First-principles data

| Compound | Space group | System | measured | Functional | Remark | Calculated band gap [eV] |
|---|---|---|---|---|---|---|
| HfMoN2O2 | C2/m | (110) surface, 11.2 Å film | - | PBE0@PBE | doubtful: the cells may differ in a second way, such as a distortion that only some of them made, so their differences needn't come from the stated change | 3.42 |
| Pb2HfZrO6 | #160 | - | - | HSE06@PBE | - | 4.50 |
| In6As3SbP2 | #157 | - | - | PBEsol0 | - | 1.37 |
| InGa3AsPSb2 | #8 | - | - | DFT-PBEsol | - | 0.00 |
| ferroelectric LiNbO3 | R3c | (11-20) surface, 5.1 Å film | bulk LiNbO3 (R3c): optical gap 3.8 eV (single crystal, approximate, absorption edge at 330 nm) | DFT-PBE | - | 3.51 |
| GaInO3 | Cm | - | GaInO3 (β-Ga2O3 type, C2/m): band gap 3.3 eV (approximate) | DFT-PBE | - | 1.49 |
| TeSe | #123 | - | Se0.5Te0.5 (alloy, P3121): optical gap 0.75 eV (approximate, nominal composition, optical absorption) | optB88-vdW | - | 0.00 |
| α-SnO | P4/nmm | sheet, 3 layers | SnO (P4/nmm): optical gap 4.2 eV (nanostructure, 1 layer, electron energy-loss onset) | r²SCAN+D3(BJ) | - | 0.65 |
| Pb2P2S7 (001) surface | #5 | 7.3 Å thick film | - | HSE06@PBE | - | 2.98 |
| ordered Ge0.5Si0.5O2 (001) surface | #113 | 5.6 Å thick film | - | HSE06@PBE | - | 4.86 |
| IrCuAl2 (110) surface | #123 | 6.3 Å thick film | - | DFT-PBE | - | 0.00 |
| Cu3Sn | P63/mmc | (0001) surface, 4.2 Å film | bulk Cu3Sn (phase not stated): band gap 0 eV (a metal, no gap) | MS2 | - | 0.00 |